Simulation summary

At the r²SCAN+U level, the (001) facet of Mo2O5 (space group C2/m) shows an ionisation energy of 7.7 eV.

At the r²SCAN+U level, La3Mg4Sb5O21 (space group C2) shows a bulk modulus B of 156 GPa.

In experiments on Co2TiSn (Fm-3m), the ordered moment is 1.03 μB (for Co, Moment per Co) and the saturation moment per atom is 0.49 μB (full Heusler). According to DFT-r2SCAN, Heusler Co2TiSn (space group Fm-3m) has a maximum local magnetic moment of 1.25 μ_B, a magnetization of 0.42 T, an absolute value of the spin polarization at EF of 100 % and a lowest energy among non-FM spin configurations, referenced to FM of 122.4 meV per magnetic atom.

According to r²SCAN+rVV10, Ag2HgGeTe4 (space group I-4) (remark: without spin-orbit coupling) has a calculated band gap of 0.1 eV.

According to DFT-HSE06, KCuFe2Se4·H2O (space group P41) has a calculated band gap of 1.5 eV.

At the DFT-r2SCAN level, the (112) facet of Co6AlGe (space group P4/mmm) shows an E_vac − EF of 4.9 eV.

According to a learned potential, on a structure that the potential relaxed and DFT didn't, RhPtInSb (space group Pmc21) has an equilibrium volume V0 from ML force field relaxation only (no DFT relaxation) of 19.16 Å³/atom, a MLIP formation energy (MLIP-relaxed structure, no DFT relaxation) of -0.513 eV/atom and a machine-learned force field energy above the hull of competing phases (MLFF-optimised geometry, not optimised by DFT) of 39 meV atom⁻¹.

At the r²SCAN+U level, NiGeO3 (space group Pna21) shows a magnetic moment per atom of 0.0 Bohr magnetons per atom.

According to r²SCAN+rVV10, OsSb2O7 (space group Pc) has a maximum local magnetic moment of 0.44 μ_B, a magnetization of 0.00 T, an absolute value of the spin polarization at EF of 0.00 % and a lowest energy among non-FM spin configurations, referenced to FM of -13 meV per magnetic atom.

According to r²SCAN+rVV10, the (100) facet of CoBr2 (space group Pna21) has a surface formation energy of 0.3 J/m².

According to r²SCANh, Na7VO6 (space group P213) has a ΔHf of -1.9 eV/atom.

At the HSE06+D3 level, Cd5InSb2As3 (space group Cc) shows a mean atomic volume of 25 Å³/atom.

According to r²SCAN+rVV10, Hf2TeO6 (space group P21/c) has a calculated band gap of 3.4 eV.

At the DFT-PBEsol level, Y2Co2Pd (space group I4/mmm) shows a bulk modulus B of 102 GPa.

At the DFT-r2SCAN level, Cu2Ga5O2N (space group P21/c) shows a ΔHf of -0.8 eV/atom.

According to r²SCAN+U, Mn(BF4)2 (space group Pnma) has a theoretical density of 3.01 g/cc and an E_compound − E_competing phases of -44 meV atom⁻¹.